DFT results

Calculations on V (Im-3m) (at 6 GPa) with MEAM (force field) yield a volume of 13.4 A^3/atom. Measurements on V (Im-3m) at ambient pressure find a volume of 13.94 Å³/atom (diffraction).

With DFT-PBEsol, we obtain for Ga2 In1 O6 Sc1 (Cm) ((001)-plane biaxial strain: +3%, cell clamped out of plane) an effective mass of electrons of 0.29 m0.

Calculations on Mo6 Ta1 (Fmmm) (+1% uniaxial strain parallel to [010]) with PET-MAD-S 1.6 (machine-learned potential) yield a volume of 16.1 A^3/atom.

With PET-OMat-S (machine-learned potential), we obtain for Cu2 Ni1 Sn1 (Amm2) (-1% (001) biaxial strain) a strain energy E_s of 1.492 meV/atom and a half-trace of the in-plane stress tensor (compression negative) of -1.719 GPa.

With DFT-PBEsol, we obtain for Hf2P (P-62m) an enthalpy of formation of -1.01 eV/atom.

With DFT (LDA), we obtain for Mo1 Na2 O6 Ti1 (R3) a volume of 10.9 A^3/atom.

With DFT-PBEsol, we obtain for C1 Mo2 N1 Ti2 (Imm2) (+0.8% (100) biaxial strain) an electronic DOS in a window of about ±0.2 eV centered on the Fermi energy of 0.735 states/eV per atom, a strain energy E_s of 2.359 meV/atom and a half-trace of the in-plane stress tensor (compression negative) of 3.915 GPa.

With DFT-PBEsol, we obtain for Ge2 Si1 (I-4m2) (+2% (001) biaxial strain) a strain energy E_s of 7.175 meV/atom and a half-trace of the in-plane stress tensor (compression negative) of 2.601 GPa.